With LDA, we obtain for SrAuAl2Ge in I4mm a mean density of states in a window of roughly ±0.2 eV centred on EF of 0.258 states/eV per atom.
With rMS-RPBEl, we obtain for CaPdBN in P4/nmm a volume per atom of 13.7 Å³/atom.
Calculations on vacancy-ordered double perovskite Rb2SeBr6 with LDA (remark: doubtful) yield a harmonic mean of the directional hole effective masses of 1.143 m0.
With r²SCAN, we obtain for YScO3 in Pnma (+1.5% uniaxial strain along [100], other dimensions held) a calculated band gap of 4.99 eV. As measured, YScO3 (amorphous) has a band gap of 6.0 eV (film).
Calculations on InAl3P3As in P3m1 (lattice parameters set to GaAl3P3As values) with GFN1-xTB (tight binding) yield an elastic constant C44 of 21.22 GPa, an isotropic Poisson ratio (VRH) of 0.353, a longitudinal sound velocity vl (polycrystalline) of 5.826 km/s, a transverse elastic wave velocity in the polycrystal of 2.779 km/s and a ΘD (elastic) of 333.7 K.
Calculations on Fe7Ni2 in P-3m1 (ε_biax = +3.6% in the (0001) plane) with PET-OMat-S (machine-learned potential) yield an E(ε) − E(0) of 30.37 meV per atom and an avg. in-plane stress (+ = tension) of 11.26 GPa.
With r2SCAN+D3(BJ), we obtain for C34H54Te2 in P-1 (remark: doubtful: the cell isn't fully relaxed) a volume per atom of 8.5 Å³/atom.
Calculations on MgBeMn2Te4 in Cm (+4.5% uniaxial deformation along [010]) with HSE06 (remark: doubtful) yield an effective mass of electrons of 0.49 m0.
Calculations on SnGeSi4N8 in I-4 with PET-OMat-S (machine-learned potential) yield a volume per atom of 10.9 Å³/atom.
With MACE-MPA-0 (machine-learned potential), we obtain for Cs2LiRuC6N6 in Fm-3m a lowest optical-branch frequency at the BZ center (negative for an imaginary mode) of -48.89 cm-1.
Calculations on MnRh2Pt6 in C2/m with TM (remark: not the ground state) yield a mean density of states in a window of roughly ±0.2 eV centred on EF of 1.287 states/eV per atom, a spin polarisation near the Fermi level of 26.86 % and a largest atomic spin magnetic moment of 3.571 μ_B.
Calculations on NiAs-type NbS (at 2.5 gigapascals) with HSE12s yield a mean density of states in a window of roughly ±0.2 eV centred on EF of 0.527 states/eV per atom and a mean Fermi velocity ⟨vF⟩ of 6.784 10⁵ m/s.
With rSCAN, we obtain for NaAgZnSnS4 in I-4 (ε_biax = +3% in the (100) plane) a calculated band gap of 1.26 eV.
Calculations on Nb8Mn in I4/mmm with PET-OMat-S (machine-learned potential) yield a polycrystalline shear modulus in the Voigt-Reuss-Hill approximation of 21.49 GPa, a Young's modulus (Voigt–Reuss–Hill average) of 61.97 GPa, an elastic constant C11 of 246.8 GPa, an elastic constant C12 of 135.8 GPa, an elastic constant C13 of 142.0 GPa and an elastic constant C33 of 265.4 GPa.
With WC, we obtain for B2 CoGa in Pm-3m a mean density of states in a window of roughly ±0.2 eV centred on EF of 0.711 states/eV per atom and a mean Fermi velocity ⟨vF⟩ of 2.629 10⁵ m/s.
Calculations on Nb6AlGaC2 in Amm2 (ε_biax = +1% in the (010) plane) with r²SCAN yield a mean density of states in a window of roughly ±0.2 eV centred on EF of 0.414 states/eV per atom, an E(ε) − E(0) of 2.428 meV per atom and an avg. in-plane stress (+ = tension) of 2.644 GPa.
With LDA+U, we obtain for Sr3MgO in Pm-3m a volume per atom of 27.6 Å³/atom.
Calculations on TiSi2O6 in C2 (+2.4% uniaxial deformation along [010]) with rSCAN (remark: doubtful) yield an effective mass of electrons of 5.71 m0.
Calculations on C4H5N3O2 in P1 (at 8 gigapascals) with rVV10 yield a volume per atom of 7.4 Å³/atom. Measurements on C4H5N3O2 (P1) at ambient pressure find a volume of 9.69 Å³/atom (105 K, diffraction).
With PET-MAD-S 1.6 (machine-learned potential), we obtain for Nb3B2 in P4/mbm (under uniaxial strain of +3% in the [110] direction, other dimensions fixed) an E(ε) − E(0) of 12.65 meV per atom and a uniaxial tensile stress (negative in compression) of 10.25 GPa.
Calculations on La6P2SbAs3 in Cm with PET-OMat-S (machine-learned potential) yield a lowest optical-branch frequency at the BZ center (negative for an imaginary mode) of 72.28 cm-1.
With DD-r2SCANH, we obtain for alpha-O (starting from the C2/m structure) a calculated band gap of 10.30 eV.
Calculations on NbFe4Co in F-43m with HSE06 yield a total magnetic moment per atom of 1.93 Bohr magnetons per atom.
Calculations on Mg2PbBe2Te5 in R3m with PET-MAD-S 1.6 (machine-learned potential) yield a formation energy from the elements of -0.58 eV per atom.
With r²SCAN, we obtain for Hg2Ge2PAs3 in C2 (-1% biaxial strain in the (001) plane) a maximum first-shell bond length around arsenic of 2.659 angstrom and a strain perpendicular to the (001) plane of 0.733 %.
With PBEsol, we obtain for Ga3AlAsBi3 in Pmm2 a lowest optical-branch frequency at the BZ center (negative for an imaginary mode) of 29.15 cm-1.
With rVV10, we obtain for Mn2CoGe in P4/mmm a volume per atom of 12.2 Å³/atom.
Calculations on RbKTiCl6 in I-4 with PBEsol yield a polycrystalline shear modulus in the Voigt-Reuss-Hill approximation of 7.13 GPa, a Young's modulus (Voigt–Reuss–Hill average) of 18.26 GPa, an elastic constant C11 of 25.01 GPa, an elastic constant C12 of 6.58 GPa and an elastic constant C13 of 10.52 GPa.
Calculations on ScAl6GaN8 in P3m1 with PBEsol yield a volume per atom of 11.0 Å³/atom.
Calculations on Mo2Pd2GeSi in Pmc21 with AM05 yield a mean density of states in a window of roughly ±0.4 eV centred on EF of 0.782 states/eV per atom.
With WC, we obtain for YSc2Ga2N5 in R3m (lattice parameters set to YSc2In2N5 values) a calculated band gap of 0.94 eV.
Calculations on C4H3P3 in Pc with rVV10 (remark: doubtful) yield a harmonic mean of the directional hole effective masses of 2.451 m0.